DFT results

Calculations on tetragonal ordered Ba0.5Ca0.5ZrO3 (P4/mmm, #123) with r2SCANh yield a calculated energy band gap of 4.61 eV. Calculations on AlGaN2 (P3m1) with DFT-r2SCAN yield a V/N of 10.9 Å³/atom. Calculations on Sn2LaTaO6 (Pmm2) with SevenNet-0 (machine-learned potential) yield a formation energy from the elements of -2.27 eV atom⁻¹. Calculations on hexagonal TaN (tantalum nitride) (P-6m2, #187) (same cell size and shape as MoN) with DFT-PBE yield an average DOS within approximately ±0.2 eV of the Fermi level of 0.033 states/eV per atom. Calculations on TaSSe (P-6m2) (on the lattice of MoSSe) with PBE+D3(BJ) yield a mean NN distance of 2.504 Å and an average Ta-site bond length (6 nearest neighbors) of 2.504 Å. With DFT-PBEsol, we obtain for monoclinic AsAl2BN4 (Cm, #8) (under an applied pressure of 4 GPa) a m_h* (harmonic average over directions) of 0.979 m₀. Calculations on rock-salt vanadium nitride with revPBE yield an isotropic Poisson ratio (VRH) of 0.280, a longitudinal acoustic velocity (polycrystalline average) of 9.159 km s⁻¹, a transverse elastic wave velocity in the polycrystal of 5.066 km s⁻¹ and an elastic Debye temperature θ_D of 812.7 K. Experimentally, it has a Debye temperature of 527 K (NaCl type, 298 K, diffraction, X-ray Debye-Waller factors). Experimentally, VN (Fm-3m) has a Poisson's ratio of 0.256 (film, VRH average of measured elastic constants). With DFT-r2SCAN, we obtain for hexagonal CuCd4Sb3 (P-6m2, #187) (under an applied pressure of 1 GPa) an average DOS within approximately ±0.2 eV of the Fermi level of 0.393 states/eV per atom. With DFT-PBE, we obtain for HfSnO4 (P2/c) (-3.6% biaxial strain in the (010) plane, other dimensions held) a mean NN distance of 2.018 Å, a shortest Hf nearest-neighbour distance of 2.016 Å and a longest Hf bond length in the first coordination shell of 2.093 Å. Calculations on demicheleite-(Br) (bismuth sulfobromide) (Pnma, #62) (uniaxial strain ∥ [010]: +2.4%) with r2SCAN+rVV10 yield a V/N of 27.5 Å³/atom. In the lab, unstrained BiSBr (Pnma) shows a volume of 26.00 Å³/atom (diffraction). Calculations on rhombohedral ordered In0.8Ga0.2N (R3m, #160) with DFT-r2SCAN yield a V/N of 14.8 Å³/atom. Calculations on trigonal ordered Mg0.5Zn0.5Te (P3m1, #156) with DFT-PBEsol (remark: without LO-TO splitting) yield a highest phonon wavenumber at q = 0 (without LO–TO splitting) of 263 1/cm. Calculations on monoclinic ordered Hf0.6Ti0.4N (C2/m, #12) (biaxially strained by -0.75% in the (100) plane) with PET-OMAD-S (machine-learned potential) yield a strain-induced change in total energy of 1.852 meV atom⁻¹ and a mean in-plane normal stress in the tension-positive convention of -3.710 GPa. Calculations on hexagonal ordered W0.5Mo0.5S2 (P-6m2, #187) with GW (G₀W₀@PBE) yield a calculated energy band gap of 1.30 eV. Measurements on W0.5Mo0.5S2 (alloy, P63/mmc) find a band gap of 1.4 eV (photoluminescence at ambient conditions). Calculations on W2TeO9 (P4/mmm) with PET-OMat-S (machine-learned potential) yield a C44 of 73.01 GPa, an isotropic Poisson ratio (VRH) of 0.220, a longitudinal acoustic velocity (polycrystalline average) of 7.639 km s⁻¹, a transverse elastic wave velocity in the polycrystal of 4.574 km s⁻¹ and an elastic Debye temperature θ_D of 621.8 K. With DFT (LDA), we obtain for a freestanding sheet of GeSb2Te4 (GST124) a calculated direct band gap of 0.588 eV. With DFT-PBE, we obtain for GeSi4C5 (P3m1) an electron band mass of 0.38 m₀. Calculations on trigonal MoTa2 (P-3m1, #164) (same cell size and shape as NbTa2) with DFT-PBEsol yield a mean NN distance of 2.815 Å and an average Mo-site bond length (8 nearest neighbors) of 2.821 Å. With DFT (LDA), we obtain for wurtzite ZnS (P63mc) a formation energy from the elements of -0.94 eV atom⁻¹. Experiment gives ZnS (F-43m) a formation enthalpy of -206.1 kJ/mol. With DFT-PBEsol, we obtain for Ni3O4 spinel (biaxially strained by +3% in the (001) plane) a mass density of 6.110 g cm⁻³, a mean NN distance of 1.898 Å, a shortest O nearest-neighbour distance of 1.895 Å, a longest O bond length in the first coordination shell of 1.949 Å and a strain along the (001) plane normal of -4.217 %. Calculations on rhombohedral Hf3PtS8 (R-3m, #166) with DFT-PBE yield a m_h* (harmonic average over directions) of 0.695 m₀, an isotropic shear modulus μ (Hill approximation) of 25.34 GPa, a Hill-averaged Young's modulus of 63.13 GPa, a C11 of 88.55 GPa and a C12 of 24.99 GPa. Calculations on wurtzite zinc selenide with HSE03 yield a calculated direct band gap of 2.353 eV. Experiment gives it a band gap of 2.8 eV (wurtzite). Calculations on orthorhombic Mn2CoNi (Pmmm, #47) (biaxially strained by -2% in the (001) plane) with DFT-PBEsol yield a unit-cell edge length a of 2.408 Å, a b-axis lattice constant of 3.453 Å, a lattice parameter c of 4.978 Å, a mass density of 9.128 g cm⁻³, a mean NN distance of 2.408 Å and a shortest Mn nearest-neighbour distance of 2.408 Å. Calculations on a freestanding sheet of BiGaTe3 (same cell size and shape as BiSbTe3) with DFT (LDA) (remark: doubtful) yield an E_vac − E_CBM of 4.52 eV.